{"compound": "C2 K2 Pd1", "space_group": "P-3m1", "method": "PET-OMAD-S (machine-learned potential)", "remark": "without LO-TO splitting", "maximum zone-center phonon frequency (no LO-TO splitting) [1/cm]": 1818, "measured": "highest zone-centre phonon = 1850 cm⁻¹ (powder, Raman)"}
{"compound": "α-ThSi2-type LaSi2", "space_group": "I41/amd", "system": "on the lattice of SrSi2", "method": "r2SCAN", "remark": "without LO-TO splitting", "maximum zone-center phonon frequency (no LO-TO splitting) [1/cm]": 395}
{"compound": "NaCl-type SrSe", "system": "-2.4% biaxial strain in the (001) plane", "method": "PBEsol", "remark": "without LO-TO splitting", "maximum zone-center phonon frequency (no LO-TO splitting) [1/cm]": 162, "measured": "unstrained SrSe (Fm-3m): zone-centre TO phonon = 141 cm⁻¹"}
{"compound": "zinc-blende CdS", "space_group": "F-43m", "system": "+1.2% uniaxial strain along [111]", "method": "PBEsol", "remark": "without LO-TO splitting", "maximum zone-center phonon frequency (no LO-TO splitting) [1/cm]": 233, "measured": "CdS (F-43m): highest zone-centre phonon = 246 cm⁻¹ (film, 4.1 nm, 100 K, in situ resonant Raman)"}
{"compound": "Al5 Nb1 Ta1 Ti1", "space_group": "P4/mmm", "method": "PET-OMAD-S (machine-learned potential)", "remark": "without LO-TO splitting", "maximum zone-center phonon frequency (no LO-TO splitting) [1/cm]": 321}
{"compound": "Ru", "method": "PBEsol", "remark": "without LO-TO splitting", "maximum zone-center phonon frequency (no LO-TO splitting) [1/cm]": 267}
{"compound": "In1 N2 Ta1", "space_group": "P3m1", "method": "PBEsol", "remark": "without LO-TO splitting", "maximum zone-center phonon frequency (no LO-TO splitting) [1/cm]": 742}
{"compound": "Al1 Li1 Si1", "space_group": "F-43m", "system": "+1% biaxial strain in the (110) plane", "method": "LDA", "remark": "without LO-TO splitting", "maximum zone-center phonon frequency (no LO-TO splitting) [1/cm]": 380}
{"compound": "B2 MgAg", "system": "+4.5% biaxial strain in the (001) plane, other dimensions held", "method": "LDA", "remark": "without LO-TO splitting", "maximum zone-center phonon frequency (no LO-TO splitting) [1/cm]": 190}
{"compound": "Heusler ScPd2Al", "space_group": "Fm-3m", "method": "LDA", "remark": "without LO-TO splitting", "maximum zone-center phonon frequency (no LO-TO splitting) [1/cm]": 277}
{"compound": "hcp Hf", "method": "PBE", "remark": "without LO-TO splitting", "maximum zone-center phonon frequency (no LO-TO splitting) [1/cm]": 96}
{"compound": "diamond cubic Si", "space_group": "Fd-3m", "method": "PBEsol", "remark": "without LO-TO splitting", "maximum zone-center phonon frequency (no LO-TO splitting) [1/cm]": 508, "measured": "highest zone-centre phonon = 520 cm⁻¹ (diamond cubic, single crystal, micro-Raman)"}
{"compound": "hexagonal close-packed Mg", "system": "+4.5% biaxial strain in the (10-10) plane, other dimensions held", "method": "EAM (force field)", "remark": "without LO-TO splitting", "maximum zone-center phonon frequency (no LO-TO splitting) [1/cm]": 202, "measured": "unstrained Mg (hcp, P63/mmc): highest zone-centre phonon = 7.23 THz, or 241 cm⁻¹ (290 K, Γ3+ mode, from force-constant fit to measured phonon data)"}
{"compound": "ordered Hf0.75Zr0.25N", "space_group": "Pm-3m", "method": "PET-OMat-S (machine-learned potential)", "remark": "without LO-TO splitting", "maximum zone-center phonon frequency (no LO-TO splitting) [1/cm]": 497}
{"compound": "Ru3Rh", "space_group": "P-6m2", "method": "r2SCAN", "remark": "without LO-TO splitting", "maximum zone-center phonon frequency (no LO-TO splitting) [1/cm]": 264}
{"compound": "rock-salt KBr", "method": "PBE", "remark": "without LO-TO splitting", "maximum zone-center phonon frequency (no LO-TO splitting) [1/cm]": 101, "measured": "KBr (Fm-3m): highest zone-centre phonon = 115 cm⁻¹ (film, far-infrared transmission)"}
{"compound": "Ti2VCN2", "space_group": "I4mm", "method": "PBEsol", "remark": "without LO-TO splitting", "maximum zone-center phonon frequency (no LO-TO splitting) [1/cm]": 668}
{"compound": "tetragonal BaO2", "space_group": "I4/mmm", "system": "at 10 GPa", "method": "PBEsol", "remark": "without LO-TO splitting", "maximum zone-center phonon frequency (no LO-TO splitting) [1/cm]": 949, "measured": "BaO2 (I4/mmm) at ambient pressure: highest zone-centre phonon = 843 cm⁻¹ (powder, Raman)"}
{"compound": "cubic ZrC", "method": "PBE", "remark": "without LO-TO splitting", "maximum zone-center phonon frequency (no LO-TO splitting) [1/cm]": 418, "measured": "zone-centre TO phonon = 13 THz (zone-centre optical mode, TO and LO not distinguished)"}
{"compound": "Ag1 Li1", "space_group": "I41/amd", "method": "PBEsol", "remark": "without LO-TO splitting", "maximum zone-center phonon frequency (no LO-TO splitting) [1/cm]": 370}
{"compound": "As1 Lu1 O4", "space_group": "I41/amd", "method": "PBEsol", "remark": "without LO-TO splitting", "maximum zone-center phonon frequency (no LO-TO splitting) [1/cm]": 867, "measured": "highest zone-centre phonon = 905 cm⁻¹ (polarised Raman)"}
{"compound": "Li1 Rb1 S1", "space_group": "P4/nmm", "method": "PBEsol", "remark": "without LO-TO splitting", "maximum zone-center phonon frequency (no LO-TO splitting) [1/cm]": 392}
{"compound": "Ag1 F2 H1", "space_group": "R-3m", "method": "PET-OMAD-S (machine-learned potential)", "remark": "without LO-TO splitting", "maximum zone-center phonon frequency (no LO-TO splitting) [1/cm]": 1629}
{"compound": "Al1 Co2 Ta1", "space_group": "P4/mmm", "method": "SevenNet-0 (machine-learned potential)", "remark": "without LO-TO splitting", "maximum zone-center phonon frequency (no LO-TO splitting) [1/cm]": 244}